Calculated properties

[AM05] magnesium titanium oxide (MgTiO3) (space group Cmcm) (remark: doubtful: it includes the strain energy of another functional's geometry): formation energy from the elements = -2.8 eV/atom [experimental value: MgTiO3 (R-3): formation enthalpy -1570 kJ/mol (298 K, Kubaschewski's thermochemical tables)]
[PET-MAD-S 1.6 (machine-learned potential)] thallium silver platinum fluoride (TlAgPtF6) (space group P312): elastic stiffness constant C11 = 38.84 GPa, elastic stiffness constant C12 = 39.52 GPa, elastic stiffness constant C13 = 19.36 GPa, elastic stiffness constant C33 = 21.43 GPa, elastic stiffness constant C44 = 8.48 GPa
[MACE-MPA-0 (machine-learned potential)] YbFeIn5 (space group P4/mmm) (remark: not the ground state): volume = 23 A^3/atom
[HSE06+D3] CSe2 (space group P42/mnm), pressurized to 4 GPa (remark: without LO-TO splitting): highest Γ-point phonon frequency = 1313 1/cm
[rMS-RPBEl] In3Al2P2Sb3 (space group R3m): volume = 30 A^3/atom
[HSE06] Ge9Sn (space group I-4), +0.8% (001) biaxial strain (remark: doubtful): computed Eg (direct) = 0.387 eV [experimental value: Ge0.9Sn0.1 (alloy, Fd-3m): smallest direct gap 0.53 eV (film, 59 nm, 82 K, photovoltage spectroscopy)]
[PBEsol] MgV3N (space group Pm-3m) (remark: without LO-TO splitting): highest Γ-point phonon frequency = 687 1/cm
[r2SCAN] thallium iron tin telluride (Tl2FeSnTe4) (space group I-42m): volume = 33 A^3/atom
[PBEsol] iron platinum aluminum carbide (Fe2PtAlC) (space group P4/mmm): magnetic moment per atom = 0.5 μ_B/atom
[HSE06] Sr2CoO3Cl (space group P4/nmm), AFM, alternating (100) planes: max. atomic spin moment ms = 3.133 μB [experimental value: Sr2CoO3Cl (P4/nmm): ordered moment 2.82 μB (for Co, at 3 K, by neutron diffraction, on a powder)]
[TM] Cu2MnSn (space group Fm-3m), spins up-up-down-down (remark: doubtful): energy relative to the solution from a ferromagnetic initial guess = 77.65 meV per Mn atom
[r2SCAN] intermetallic Ag9Cu (space group Pmmm) (remark: doubtful: the k-mesh, or the interpolation on it, may be too coarse): a = 2.952 Å, unit-cell parameter b = 3.828 Å, lattice constant c = 14.84 Å
[TM] Cs4Au2PSb (space group Amm2): volume = 37 A^3/atom
[HSE06] NbCo3 (space group Fm-3m), on the lattice of NbCu3: computed bandgap energy = 0.0 eV
[mBJ] Ba3As2S8 (space group P-3m1), +1.5% (0001) biaxial strain, out-of-plane dimension fixed: energy at which optical absorption first reaches 10 per micrometre = 3.703 eV, R at 589 nm = 15.48 %, optical constant n at 589 nm = 2.297, Im(ñ) at 589 nm = 0.000, optical constant n at 193 nm = 2.526, Im(ñ) at 193 nm = 1.634
[r2SCAN] intermetallic Pd2Pt6In (space group Imm2), +2.25% (100) biaxial strain, out-of-plane dimension fixed: mean nearest-neighbor separation = 2.813 Å, shortest In nearest-neighbour distance = 2.823 Å, longest In bond length in the first coordination shell = 2.902 Å